According to HSE06 hybrid DFT, tetragonal VNi$_{6}$Sn in P4/mmm has a lowest optical-branch frequency at the BZ center (negative for an imaginary mode) of 120.4 cm-1.
At the DFT (PBEsol) level, orthorhombic W$_{2}$Ta in Cmmm shows a lowest optical-branch frequency at the BZ center (negative for an imaginary mode) of 121.4 cm-1.
At the CHGNet 0.3.0 (machine-learned potential) level, LiSrP in P-6m2 (-1.2% biaxial strain in the (11-20) plane) shows a lowest optical-branch frequency at the BZ center (negative for an imaginary mode) of 117.9 cm-1.
At the r2SCAN meta-GGA level, tetragonal MgWO$_{4}$ (magnesium tungstate) in I4$_{1}$/a shows a lowest optical-branch frequency at the BZ center (negative for an imaginary mode) of 84.48 cm-1, a mean electronic dielectric constant ε$_{∞}$ of 3.993, a long-wavelength refractive index n$_{∞}$ averaged over polarisation directions of 1.998 and a refractive index difference n$_{e}$ − n$_{o}$ of 0.009. Measurements on MgWO4 (P2/c) find a refractive index of 2.167 (at 1064 nm, greatest principal value, prisms).
At the r2SCAN meta-GGA level, CdO in Fm-3m (-0.8% biaxial strain in the (001) plane) shows a lowest optical-branch frequency at the BZ center (negative for an imaginary mode) of 239.2 cm-1.
According to PET-OMat-S (machine-learned potential), Ag2ZnGeS2Te2 in Fmm2 has a lowest optical-branch frequency at the BZ center (negative for an imaginary mode) of 36.76 cm-1.
At the r2SCAN meta-GGA level, monoclinic ordered PbS$_{0.8}$Se$_{0.2}$ in C2/m shows a lowest optical-branch frequency at the BZ center (negative for an imaginary mode) of 29.61 cm-1.
According to DFT (PBEsol), monoclinic SrTeF$_{6}$ in C2/m has a lowest optical-branch frequency at the BZ center (negative for an imaginary mode) of 16.61 cm-1, a mean electronic dielectric constant ε$_{∞}$ of 2.142 and a long-wavelength refractive index n$_{∞}$ averaged over polarisation directions of 1.464.
According to rVV10, triclinic ZnCdAl$_{2}$Br$_{8}$ in P1 (on the lattice of ZnCdAl2Cl8) has a lowest optical-branch frequency at the BZ center (negative for an imaginary mode) of 31.43 cm-1.
According to MACE-MPA-0 (machine-learned potential), orthorhombic RhIn$_{2}$ in Cmc2$_{1}$ (+3% uniaxial strain along [001], other dimensions held) has a lowest optical-branch frequency at the BZ center (negative for an imaginary mode) of 39.95 cm-1.
At the r2SCAN meta-GGA level, orthorhombic Na$_{2}$AgCl$_{3}$ in Immm (-2% biaxial strain in the (001) plane) shows a lowest optical-branch frequency at the BZ center (negative for an imaginary mode) of 60.87 cm-1.
According to HSE06 hybrid DFT, ε-titanium monoxide (+4.5% biaxial strain in the (0001) plane) has a lowest optical-branch frequency at the BZ center (negative for an imaginary mode) of 251.3 cm-1.